DFT results

crystal  space group  case  method  remark  result  measured
Zn4SiGe3O12  P-1  -  rigid-ion Morse (force field)  -  transverse speed of sound in a polycrystal 4.326 km/s; elastic Debye temperature 686.7 K  -
(010)-oriented SrTlO2Br surface  P21/m  film thickness 6.5 Å  r2SCAN  -  surface energy 0.42 J/m²  -
MgScZnIn  F-43m  (110) surface, 21.6 Å film  rMS-RPBEl  -  work function 4.00 eV  -
tavorite-type LiNiSO4F  -  Mn substitutional on Li (Mn(Li)), sublattice concentration 1/4  r2SCAN  -  lattice constant a 5.179 Å; lattice constant b 5.493 Å; lattice constant c 7.053 Å; mean distance from the doped site to its 4 nearest neighbours 2.139 Å; change in volume per atom 2.759 %  -
SrSnS2  P21/m  -  PBEsol  -  mean electron mass 0.24 electron masses  -
(101)-oriented Y5NiAu4 surface  P4/mmm  film thickness 3.4 Å  HISS  -  work function 3.52 eV  -
Cu4Ni2InSn  Imma  -  r2SCAN  -  mean distance from In to its 12 nearest neighbours 2.687 Å  -
Sc4Ru7Ge6  Im-3m  Ir substitutional on Ru (Ir(Ru)) (6-fold site), sublattice concentration 1/14  HSE06  -  substitution energy -0.87 eV  -
(010)-oriented MgAgInSe3 surface  Cm  film thickness 8.5 Å  optB88-vdW  -  calculated smallest direct gap 1.560 eV  -
Ti3Al7  P-1  Ga substitutional on Al (Ga(Al)) (site 3 of 4), sublattice concentration 1/21  r2SCAN  -  lattice constant a 3.889 Å; lattice constant b 5.637 Å; lattice constant c 7.493 Å; mean distance from the doped site to its 12 nearest neighbours 2.812 Å; change in volume per atom -0.167 %  -
Sc3InAl3N7  Cm  Zr substitutional on Sc (Zr(Sc)) (site 3 of 3), sublattice concentration 1/9  HSE06  doubtful: it includes the strain energy of another functional's geometry  substitution energy 1.60 eV  -
RuSn2  I4/mcm  W substitutional on Sn (W(Sn)), sublattice concentration 1/16  r2SCAN  -  substitution energy 1.77 eV  -
CaLaNi4Ge2  P-6m2  (11-20) surface, 4.1 Å film  r2SCAN  -  work function 3.60 eV  -
CrRh2  P-62m  -  HSE06  -  density of states within about 0.2 eV of the Fermi level 0.811 states/eV per atom  -
VSnS3Te  P3m1  neutral vacancy on the S sublattice (v(S)) (site 1 of 3), 24-atom cell, μi = μi(pure element)  MACE-MPA-0 (machine-learned potential)  doubtful: it includes the strain energy of another functional's geometry  defect formation energy 1.88 eV  -
Ta2Nb4CN5  C2/m  -  PET-OMAD-S (machine-learned potential)  -  energy of formation -1.23 eV per atom  -
(100)-oriented SrAg5Se4 surface  Immm  film thickness 4.2 Å  r2SCAN  -  surface energy 0.34 J/m²  -
Ta2VMoC2  P3m1  W substitutional on vanadium (W(V)), sublattice concentration 1/4  r2SCAN  -  density of states within about 0.4 eV of the Fermi level 0.401 states/eV per atom  -
Ag2Cu3In  P3m1  -  PBEsol  -  density of states within about 0.4 eV of the Fermi level 0.314 states/eV per atom  -
Hf5Zr2N7  I4/mmm  -  v2-sregTM  -  density of states within about 0.4 eV of the Fermi level 0.308 states/eV per atom  -
Fe3Co2Si3  Cmmm  -  PET-OMat-S (machine-learned potential)  -  volume 10.8 Å³ per atom  -
(010)-oriented Rb2Li2PbO4 surface  C2/m  film thickness 3.4 Å  PBEsol  -  electron affinity 2.15 eV  -
ZrVN2  I41/amd  Co substitutional on vanadium (Co(V)), sublattice concentration 1/8  TM  not the ground state  density of states within about 0.4 eV of the Fermi level 0.549 states/eV per atom; spin polarisation near the Fermi level 45.39 %; net spin moment of the cell 14.94 μB; largest spin moment on one atom 2.087 μB  -
La4YCu5  P4/mmm  K substituting for La (14-fold site), 12.5% K  vdW-DF-C09  -  density of states within about 0.4 eV of the Fermi level 0.949 states/eV per atom  -
MgFeIr2  Fm-3m  -  r2SCAN  -  elastic constant C12 158.9 GPa; elastic constant C44 134.8 GPa; largest spin moment on one atom 3.421 μB; orbital moment of the most magnetic element 0.107 μB; Poisson's ratio (Hill average) 0.281; longitudinal speed of sound in a polycrystal 5.053 km/s  -
Sc2O2ClBr  Pmm2  -  HSE06+D3  -  calculated band gap 4.89 eV  -
NiNbP2  P63/mmc  -  PBEsol  -  volume 13.7 Å³ per atom  NiNbP2 (Pnma): volume = 13.78 Å³/atom (diffraction)
(100)-oriented Pd2Si surface  P4/nmm  film thickness 3.7 Å  r2SCAN  -  surface energy 1.29 J/m²  -
(100)-oriented SrSbO2Cl surface  Cmcm  film thickness 5.6 Å  HSE06  -  calculated smallest direct gap 3.188 eV  -
hexagonal MgB2  -  Ga substitutional on B (Ga(B)), sublattice concentration 1/48  HSE06  -  density of states within about 0.4 eV of the Fermi level 0.184 states/eV per atom  -
Cd3SSe2  Cc  As substitutional on S (As(S)), sublattice concentration 1/6  HSE06  doubtful  calculated widest gap near the Fermi level 0.494 eV  -
(001)-oriented NaMoF6 surface  Fm-3m  film thickness 8.4 Å  SOGGA  -  ionization potential 5.30 eV  -